Simulation summary

At the DFT-r2SCAN level, AgZnIn10S16 in P-4m2 shows a shear modulus μ of 20.7 GPa, a tensile modulus of 56.3 GPa, a Poisson's ratio of 0.36, a theoretical density of 4.74 g/cm³, a bulk modulus under hydrostatic loading of 68.9 GPa and a Ranganathan–Ostoja-Starzewski anisotropy index of 1.3.
According to DFT-r2SCAN, NiZnGa2 in Cmcm has a shear modulus μ of 46.4 GPa, a tensile modulus of 121 GPa, a Poisson's ratio of 0.31, a theoretical density of 7.81 g/cm³, a bulk modulus under hydrostatic loading of 97.0 GPa and a Ranganathan–Ostoja-Starzewski anisotropy index of 2.8.
At the DFT-r2SCAN level, CaZn11 in I41/amd shows a shear modulus μ of 54.3 GPa, a tensile modulus of 134 GPa, a Poisson's ratio of 0.24, a theoretical density of 6.78 g/cm³, a bulk modulus under hydrostatic loading of 85.0 GPa and a Ranganathan–Ostoja-Starzewski anisotropy index of 0.09.
According to r²SCAN+rVV10, BaSrMgP2 in Cmc21 has a shear modulus μ of 29.1 GPa, a tensile modulus of 72.0 GPa, a Poisson's ratio of 0.24, a theoretical density of 3.66 g/cm³, a bulk modulus under hydrostatic loading of 44.4 GPa and a Ranganathan–Ostoja-Starzewski anisotropy index of 0.43.
According to DFT-r2SCAN, ScHfZrCu in P4mm has a shear modulus μ of 45.2 GPa, a tensile modulus of 116 GPa, a Poisson's ratio of 0.28, a theoretical density of 7.74 g/cm³, a bulk modulus under hydrostatic loading of 89.0 GPa and a Ranganathan–Ostoja-Starzewski anisotropy index of 0.34.
According to DFT-r2SCAN, lutetium dodecaboride (LuB12) in Fm-3m has a shear modulus μ of 209 GPa, a tensile modulus of 480 GPa, a Poisson's ratio of 0.14, a theoretical density of 4.91 g/cm³, a bulk modulus under hydrostatic loading of 225 GPa and a Ranganathan–Ostoja-Starzewski anisotropy index of 0.27. As measured, it has a density of 4.868 g/cm³ (UB12 type, powder, X-ray density) and a bulk modulus of 224.9 GPa (experimental value quoted from Czopnik et al.).
According to DFT-r2SCAN, ZrTi2Pd4P4 in Pm has a shear modulus μ of 67.4 GPa, a tensile modulus of 176 GPa, a Poisson's ratio of 0.31, a theoretical density of 7.03 g/cm³, a bulk modulus under hydrostatic loading of 152 GPa and a Ranganathan–Ostoja-Starzewski anisotropy index of 0.26.
According to DFT-r2SCAN, Sr2(O2)F2 in C2/m has a shear modulus μ of 34.1 GPa, a tensile modulus of 89.1 GPa, a Poisson's ratio of 0.31, a theoretical density of 4.38 g/cm³, a bulk modulus under hydrostatic loading of 76.0 GPa and a Ranganathan–Ostoja-Starzewski anisotropy index of 0.30.
At the r²SCAN+U level, Fe6O7F5 in Pm shows a shear modulus μ of 63.5 GPa, a tensile modulus of 165 GPa, a Poisson's ratio of 0.30, a theoretical density of 4.59 g/cm³, a bulk modulus under hydrostatic loading of 124 GPa and a Ranganathan–Ostoja-Starzewski anisotropy index of 1.8.
At the DFT-r2SCAN level, HfFeP in Pnma shows a shear modulus μ of 109 GPa, a tensile modulus of 269 GPa, a Poisson's ratio of 0.24, a theoretical density of 10.5 g/cm³, a bulk modulus under hydrostatic loading of 169 GPa and a Ranganathan–Ostoja-Starzewski anisotropy index of 0.36.
According to DFT-r2SCAN, YCuS2 in P2/m has a shear modulus μ of 36.3 GPa, a tensile modulus of 93.1 GPa, a Poisson's ratio of 0.28, a theoretical density of 4.40 g/cm³, a bulk modulus under hydrostatic loading of 69.8 GPa and a Ranganathan–Ostoja-Starzewski anisotropy index of 0.86.
According to r²SCAN+rVV10, Ag2SnAsTe4 in P2/m has a shear modulus μ of 27.0 GPa, a tensile modulus of 70.7 GPa, a Poisson's ratio of 0.31, a theoretical density of 7.29 g/cm³, a bulk modulus under hydrostatic loading of 61.8 GPa and a Ranganathan–Ostoja-Starzewski anisotropy index of 0.89.
According to DFT-r2SCAN, Sc3ZnO in P63/m has a shear modulus μ of 54.1 GPa, a tensile modulus of 136 GPa, a Poisson's ratio of 0.26, a theoretical density of 4.30 g/cm³, a bulk modulus under hydrostatic loading of 94.3 GPa and a Ranganathan–Ostoja-Starzewski anisotropy index of 0.52.
At the DFT-r2SCAN level, SrAu4In in F-43m shows a shear modulus μ of 14.7 GPa, a tensile modulus of 41.7 GPa, a Poisson's ratio of 0.42, a theoretical density of 12.9 g/cm³, a bulk modulus under hydrostatic loading of 89.6 GPa and a Ranganathan–Ostoja-Starzewski anisotropy index of 0.58.
According to DFT-r2SCAN, CaPtGeSi in Cmcm has a shear modulus μ of 35.7 GPa, a tensile modulus of 95.4 GPa, a Poisson's ratio of 0.33, a theoretical density of 7.20 g/cm³, a bulk modulus under hydrostatic loading of 94.1 GPa and a Ranganathan–Ostoja-Starzewski anisotropy index of 0.35.
According to r²SCAN+rVV10, SnIrS3 in P21/m has a shear modulus μ of 26.3 GPa, a tensile modulus of 67.2 GPa, a Poisson's ratio of 0.28, a theoretical density of 6.71 g/cm³, a bulk modulus under hydrostatic loading of 41.5 GPa and a Ranganathan–Ostoja-Starzewski anisotropy index of 2.5.
According to r²SCAN+rVV10, Ni2SbTe2 in P63/mmc has a shear modulus μ of 26.1 GPa, a tensile modulus of 67.4 GPa, a Poisson's ratio of 0.29, a theoretical density of 7.88 g/cm³, a bulk modulus under hydrostatic loading of 42.7 GPa and a Ranganathan–Ostoja-Starzewski anisotropy index of 1.3.
According to DFT-r2SCAN, Ba2Zn3Al5 in P-4m2 has a shear modulus μ of 32.6 GPa, a tensile modulus of 81.2 GPa, a Poisson's ratio of 0.24, a theoretical density of 4.42 g/cm³, a bulk modulus under hydrostatic loading of 52.9 GPa and a Ranganathan–Ostoja-Starzewski anisotropy index of 0.37.
At the r²SCAN+rVV10 level, BaPdSb2 in Cmcm shows a shear modulus μ of 27.6 GPa, a tensile modulus of 72.3 GPa, a Poisson's ratio of 0.31, a theoretical density of 7.23 g/cm³, a bulk modulus under hydrostatic loading of 62.9 GPa and a Ranganathan–Ostoja-Starzewski anisotropy index of 0.09.
At the DFT-r2SCAN level, CaRuF6 in R-3 shows a shear modulus μ of 13.6 GPa, a tensile modulus of 30.3 GPa, a Poisson's ratio of 0.11, a theoretical density of 3.54 g/cm³, a bulk modulus under hydrostatic loading of 9.8 GPa and a Ranganathan–Ostoja-Starzewski anisotropy index of 6.7.
According to r²SCAN+rVV10, Ba3SiF in C2/m has a shear modulus μ of 9.9 GPa, a tensile modulus of 25.1 GPa, a Poisson's ratio of 0.26, a theoretical density of 4.18 g/cm³, a bulk modulus under hydrostatic loading of 16.6 GPa and a Ranganathan–Ostoja-Starzewski anisotropy index of 1.4.
At the r²SCAN+U level, Mo2(PO4)3 in P-1 shows a shear modulus μ of 37.9 GPa, a tensile modulus of 93.2 GPa, a Poisson's ratio of 0.23, a theoretical density of 3.36 g/cm³, a bulk modulus under hydrostatic loading of 57.0 GPa and a Ranganathan–Ostoja-Starzewski anisotropy index of 2.0.
At the DFT-r2SCAN level, PdPt3Al4 in R3 shows a shear modulus μ of 83.0 GPa, a tensile modulus of 218 GPa, a Poisson's ratio of 0.31, a theoretical density of 11.5 g/cm³, a bulk modulus under hydrostatic loading of 195 GPa and a Ranganathan–Ostoja-Starzewski anisotropy index of 0.02.
At the r²SCAN+rVV10 level, orthorhombic CsAgCl2 shows a shear modulus μ of 9.2 GPa, a tensile modulus of 24.8 GPa, a Poisson's ratio of 0.34, a theoretical density of 4.47 g/cm³, a bulk modulus under hydrostatic loading of 25.5 GPa and a Ranganathan–Ostoja-Starzewski anisotropy index of 0.50.
At the DFT-r2SCAN level, Sc6AsP5 in C2/m shows a shear modulus μ of 68.0 GPa, a tensile modulus of 166 GPa, a Poisson's ratio of 0.22, a theoretical density of 3.62 g/cm³, a bulk modulus under hydrostatic loading of 101 GPa and a Ranganathan–Ostoja-Starzewski anisotropy index of 0.32.
At the DFT-r2SCAN level, PtGaGe in F-43m shows a shear modulus μ of 24.0 GPa, a tensile modulus of 67.8 GPa, a Poisson's ratio of 0.42, a theoretical density of 10.5 g/cm³, a bulk modulus under hydrostatic loading of 133 GPa and a Ranganathan–Ostoja-Starzewski anisotropy index of 0.11.
According to r²SCAN+rVV10, C12H24Br2N6S3Zn in R3 has a shear modulus μ of 7.1 GPa, a tensile modulus of 18.5 GPa, a Poisson's ratio of 0.30, a theoretical density of 1.85 g/cm³, a bulk modulus under hydrostatic loading of 15.0 GPa and a Ranganathan–Ostoja-Starzewski anisotropy index of 0.34.
According to DFT-r2SCAN, CaCu4Al in Cmmm has a shear modulus μ of 44.2 GPa, a tensile modulus of 115 GPa, a Poisson's ratio of 0.30, a theoretical density of 5.78 g/cm³, a bulk modulus under hydrostatic loading of 96.6 GPa and a Ranganathan–Ostoja-Starzewski anisotropy index of 0.12.
At the DFT-r2SCAN level, HoRhSi in Pnma shows a shear modulus μ of 68.2 GPa, a tensile modulus of 175 GPa, a Poisson's ratio of 0.29, a theoretical density of 9.28 g/cm³, a bulk modulus under hydrostatic loading of 137 GPa and a Ranganathan–Ostoja-Starzewski anisotropy index of 0.63.
According to DFT-r2SCAN, La2CoAgZn in P4/mmm has a shear modulus μ of 23.3 GPa, a tensile modulus of 61.6 GPa, a Poisson's ratio of 0.32, a theoretical density of 6.77 g/cm³, a bulk modulus under hydrostatic loading of 56.3 GPa and a Ranganathan–Ostoja-Starzewski anisotropy index of 1.9.
According to DFT-r2SCAN, Na2Cd(PO4)F in Pnma has a shear modulus μ of 38.7 GPa, a tensile modulus of 99.3 GPa, a Poisson's ratio of 0.28, a theoretical density of 4.02 g/cm³, a bulk modulus under hydrostatic loading of 74.4 GPa and a Ranganathan–Ostoja-Starzewski anisotropy index of 0.15.
At the DFT-r2SCAN level, Zr6CO2 in P-31m shows a shear modulus μ of 68.0 GPa, a tensile modulus of 180 GPa, a Poisson's ratio of 0.32, a theoretical density of 6.71 g/cm³, a bulk modulus under hydrostatic loading of 166 GPa and a Ranganathan–Ostoja-Starzewski anisotropy index of 0.55.